DFT results

We ran DFT-LDA on K2SeBr6 (No. 225) (+0.5% [110] uniaxial strain) and found that its atomic volume is 29 Å³/atom. In experiments on unstrained K2SeBr6 (Fm-3m), the volume is 30.91 Å³/atom (diffraction).
When LaOH (No. 70) (under 9 GPa) is calculated with r2SCAN meta-GGA, the atomic volume is 16 Å³/atom.
When Al4Sb3As (No. 215) is calculated with DFT (PBE), the atomic volume is 28 Å³/atom.
When AgCuBr2 (No. 160) is calculated with DFT (PBE), the atomic volume is 27 Å³/atom.